First-principles data

When CO₂ in #180 (at a pressure of 9 GPa) is calculated with mBJ, the calculated minimum direct band gap is 8.437 eV.

We ran WC on pyrite-type HAlO₂ (starting from the P213 structure) and found that its calculated minimum direct band gap is 5.458 eV.

As measured, SiO2 (P42/mnm) at ambient pressure has an optical gap of 8.75 eV (single crystal, 290 K, optical absorption threshold). We ran HSE06@PBE on α-cristobalite SiO₂ in #92 (at a pressure of 4 GPa) and found that its calculated minimum direct band gap is 7.753 eV.

When In2GaAlO6 in R3 (+3% shear strain between [11-20] and [1-100]) is calculated with DFT (PBEsol), the calculated minimum direct band gap is 2.217 eV.

We ran PBE0@PBE on an atomically thin sheet of SnZnS₂ (in the SnZnSe₂ lattice) and found that its calculated minimum direct band gap is 2.845 eV.

We ran DFT (PBEsol) on Mg₃CTe in #221 (+1.6% (001) biaxial strain, out-of-plane dimension fixed) and found that its calculated minimum direct band gap is 0.688 eV.

In the lab, unstrained KSrCO3F (P-6m2) shows an optical gap of 6.36 eV (single crystal, UV transmission cut-off wavelength). When KSrCO₃F in #187 (+3% (11-20) biaxial strain, out-of-plane dimension fixed) is calculated with PBE0@PBE, the calculated minimum direct band gap is 6.396 eV.

In the lab, BiCu3S3 (P212121) shows a smallest direct gap of 1.18 eV (film, 80 K, optical absorption onset). When BiCu₃S₃ in #148 ((0001) plane strained biaxially by +0.8%) is calculated with DFT (PBEsol), the calculated minimum direct band gap is 0.562 eV.

We ran optB88-vdW on Ga₅AlP₆ in #8 ((001) plane strained biaxially by +2%) and found that its calculated minimum direct band gap is 1.255 eV.

We ran PBE+D3(BJ) on CuGaBr₄ in #12 (+1% uniaxial deformation along [010]) and found that its calculated minimum direct band gap is 0.476 eV.

When Sc₂GeSiO₇ in #8 is calculated with WC, the calculated minimum direct band gap is 4.555 eV.

We ran PBE0@PBE on antifluorite K₂Te ((110) plane strained biaxially by +1%) and found that its calculated minimum direct band gap is 3.522 eV.

We ran PBEsol0 on Zn₃CdSn₂O₈ in #6 and found that its calculated minimum direct band gap is 2.937 eV.

We ran DFT (PBEsol) on CdZnSc₄O₈ in #216 (at a pressure of 20 GPa) and found that its calculated minimum direct band gap is 3.348 eV.

Measurements on MgZnO2 (alloy, P63mc) find a band gap of 4.5 eV (film). We ran HSE06@PBE on MgZnO2 in Pmn21 (+1.6% biaxial strain in the (001) plane) and found that its calculated minimum direct band gap is 3.516 eV.

We ran mBJ on LiSnNO in #29 and found that its calculated minimum direct band gap is 2.858 eV.

When WMoS₃Se in #8 is calculated with PBE0@PBE, the calculated minimum direct band gap is 2.856 eV.

In the lab, CdS (F-43m) shows a band gap of 2.4 eV (sphalerite). We ran GW (G0W0@PBE) on zinc-blende CdS and found that its calculated minimum direct band gap is 2.158 eV.

We ran DFT-LDA on 1T-PtS₂ (remark: doubtful: the gap is so narrow that the bands may be crossed or inverted) and found that its calculated minimum direct band gap is 0.610 eV.

When WMo3S8 in Pmm2 (+2.4% biaxial strain in the (010) plane) is calculated with HSE06@PBE, the calculated minimum direct band gap is 1.874 eV.

When CsAg₃O₂ in #164 ((0001) plane strained biaxially by +0.8%) is calculated with HSE06@PBE, the calculated minimum direct band gap is 2.652 eV.

When H₄MgZnO₄ in #12 (uniaxially strained by +1.5% along [010], zero transverse strain) is calculated with PBE+D3(BJ), the calculated minimum direct band gap is 3.336 eV.

When InAlAsP in #25 (+1% uniaxial deformation along [100]) is calculated with GW (G0W0@PBE), the calculated minimum direct band gap is 1.528 eV.

When zinc-blende SiGe ((001) plane strained biaxially by +1.6%) is calculated with GW (G0W0@PBE), the calculated minimum direct band gap is 2.224 eV.